Computed values

| Compound | Space group | Case | Method | Remark | Result | measured |
|---|---|---|---|---|---|---|
| rhombohedral Cd4HgTe5 | R3m | - | MACE-MPA-0 (machine-learned potential) | without LO-TO splitting | top optical phonon 150 cm-1 | - |
| InTe | P63/mmc | sheet, 3 layers | PBE+D3(BJ) | - | theoretical band gap 0.69 eV | InTe (P63/mmc): band gap = 2.1 eV (film, 1 layer, scanning tunnelling spectroscopy) |
| monoclinic Hf3S4Se2 | Cm | sheet, 2-layer stack | PBE+D3(BJ) | - | theoretical band gap 0.74 eV | - |
| rhombohedral Mn2Co4GaSi | R-3m | - | GGA-PBEsol | - | lattice constant a 3.955 Å; lattice constant c 19.39 Å | - |
| trigonal Hf2ZrC3(10-10) surface | P-3m1 | film thickness 8.5 Å | GGA-PBEsol | - | density of states within about 0.2 eV of the Fermi level 0.631 states/eV per atom | - |
| trigonal Al2AsSb | P3m1 | neutral arsenic monovacancy, 36-site supercell | HSE | - | net spin moment of the cell 1 μB; largest spin moment on one atom 0.049 μB | - |
| trigonal MgZnO2(11-20) surface | P3m1 | film thickness 9.9 Å | PW91 | - | electron affinity 3.63 eV | - |
| rhombohedral ZrC(11-20) surface | R3m | film thickness 4.9 Å | PET-MAD-S 1.6 (machine-learned potential) | - | surface energy 2.52 J/m2 | ZrC (Fm-3m): mean surface energy = 0.9 J/m² |
| AlInB6N8 | Cm | - | GGA-PBEsol | - | mean electron mass 0.61 m_e | - |
| orthorhombic PbGeO4 | Pmn2_1 | - | AM05 | - | mean electron mass 0.92 m_e | - |
| rhombohedral Si2CGe(11-20) surface | R3m | film thickness 5.2 Å | PET-OMAD-S (machine-learned potential) | - | surface energy 0.89 J/m2 | - |
| NbS2Br2 | C2/m | - | rev-vdW-DF2 | doubtful: it includes the strain energy of another functional's geometry | energy of formation -1.09 eV/atom | - |